First-principles data

Formula  Space group  System  Functional  Remark  Computed bandgap [eV]  measured
tetragonal Pb₂ZrTiO₆  I4/m  -  DFT-HSE06  -  3.45  -
monoclinic GaAl₃N₄  Pm  biaxially strained by +2% in the (010) plane, cell otherwise fixed  HSE06@PBE  -  4.46  Al0.75Ga0.25N (alloy, wurtzite, P63mc): band gap 5.25 eV (film, 300 K, deep-UV photoluminescence)
orthorhombic PbBr₂  -  -  DFT-HSE06  -  4.05  optical gap 3.93 eV (8 K, two-photon excitation spectroscopy)
tetragonal LiSbO₂  P4mm  uniaxially strained by +0.8% along [110]  HSE06@PBE  doubtful: the step to a band edge, which was taken from another method's bands, may not hold here  1.88  -
Zn3SiO5  P4/nmm  +1% biaxial strain in the (001) plane  mBJ  -  3.54  -
rhombohedral Ni₃Fe  R-3m  biaxially strained by +2% in the (0001) plane, cell otherwise fixed  DFT-PBEsol  -  0.00  -
orthorhombic Ta₃Mn₃Sb₂  Pmm2  biaxially strained by +2.4% in the (010) plane, cell otherwise fixed  DFT-PBE  -  0.00  -
monoclinic Sr₂HfZrN₄  C2/m  uniaxially strained by +3% along [100]  HSE06@PBE  -  1.20  -
trigonal Se  P3₁21  -  HSE06+D3(BJ)  -  1.09  band gap 1.79 eV
trigonal SnGe₂Si₅  P3m1  +1.6% (0001) biaxial strain  rev-vdW-DF2  -  0.00  -
monoclinic Pd₂CoNiSn₂Si₂  Pm  cell parameters taken from Pd₂CoNiGe₂Si₂  DFT-PBEsol  -  0.00  -
trigonal SnSSe  P-3m1  +1.5% (0001) biaxial strain  DFT (LDA)  -  0.46  SnSSe (alloy, P-3m1): band gap 1.59 eV (nanostructure, diffuse reflectance)
cubic CoGe  -  +1.8% shear deformation between [001] and [110]  revTPSS  -  0.00  unstrained CoGe (P213): band gap 0 eV (metallic, no gap)
orthorhombic W₂MoSi₆  C222  +2% (001) biaxial strain  MS2  -  0.00  -
LuLaTe₆  -  atomically thin sheet, biaxially strained in plane by +2.4%  DFT-PBEsol  -  0.00  -
orthorhombic SnGeSi₂O₈  Pmmm  uniaxially strained by +0.8% along [010]  HSE06@PBE  -  4.21  -
PbFCl-type SrFBr  -  -  DFT-HSE06  -  6.30  -
orthorhombic BaMgS₂O₇  Ama2  -  DFT-PBE  -  0.52  -
monoclinic AlB₂N₂P  Cm  uniaxially strained by -1.5% along [001]  HSE06@PBE  -  1.63  -
rhombohedral Al₂NP  R3m  -  PBE0  -  0.91  -
rhombohedral Bi₂S₃  R-3m  -  r²SCAN+D3(BJ)  -  0.80  Bi2S3 (orthorhombic, Pnma): band gap 1.3 eV
VSnSe4  P2/m  on the lattice of VSnS4  DFT (LDA)  -  0.00  -
alpha-NaCoO₂  -  P = 5 GPa  DFT-PBE  -  0.94  -
rhombohedral SbBr₃  R-3  -  HSE06@PBE  -  3.01  -
SrAl2HfO6  P4/mmm  at 3 GPa  PBE0@PBE  -  4.62  -
rhombohedral KNbS₃  R3m  uniaxially strained by +0.75% along [0001]  HSE06@PBE  -  1.45  -
trigonal GeSi₃O₈  P321  -2% (0001) biaxial strain  DFT-PBE  -  4.58  -
SnGeAs₄Se₈  -  atomically thin sheet  DFT-HSE06  doubtful: the step to a band edge, which was taken from another method's bands, may not hold here  0.45  -
1T-HfSe₂  P-3m1  -  optB88-vdW  -  0.59  band gap 1.13 eV (1T octahedral layered)
orthorhombic InGaAl₂N₄  Pmm2  -  PBE+D3(BJ)  -  1.78  -
SnS2  I-42d  -  PBE+D3(BJ)  -  1.58  SnS2 (2H polytype, hexagonal layered, P-3m1): band gap 2.25 eV (single crystal, 300 K, FTIR optical absorption)
rhombohedral BaPb₃  R-3m  uniaxially strained by +1% along [0001]  DFT (LDA)  -  0.00  unstrained BaPb3 (R-3m): band gap 0 eV (a metal, no gap)